First-principles data

crystal & symmetry & case & functional & result & lab value \\
\hline
NbAu4 intermetallic & I4/m, #87 & (110) surface, 13.5 Å film & r2SCAN+D3(BJ)+SOC & density of states within about 0.2 eV of the Fermi level 0.545 states/eV per atom & - \\
Ni8Au3 intermetallic & C2/m, #12 & - & EAM (force field) & bulk modulus 142 GPa & - \\
thortveitite-type cobalt pyroarsenate & - & - & r2SCAN+rVV10 & volume 12 Å³ per atom & Co2As2O7 (P-1): volume = 11.81 Å³/atom (295 K, diffraction) \\
RuSn2 intermetallic & I4/mcm, #140 & (100) surface, 15.9 Å film & PBEsol & work function 4.4 eV & - \\
ordered TaW0.5Mo0.5 & Fm-3m, #225 & neutral antisite W on the Ta sublattice, 32-atom cell & r²SCAN & mean outward shift of the defect site's first shell of neighbours -0.023 Å; largest shift of a host atom 0.026 Å & - \\
ScPt intermetallic & - & (110)-oriented slab, about 14 Å thick, with Pd for the outermost Pt & HSE06 & density of states within about 0.2 eV of the Fermi level 0.497 states/eV per atom & - \\
ScAgSn intermetallic & P63mc, #186 & Sb incorporated on the Sn sublattice, 1 in 12 & r2SCAN+SOC & density of states within about 0.4 eV of the Fermi level 0.317 states/eV per atom & - \\
MnNi5Zn6 & Immm & (001) surface, 16.9 Å film & PET-OMat-S (machine-learned potential) & surface energy 1.5 J/m² & - \\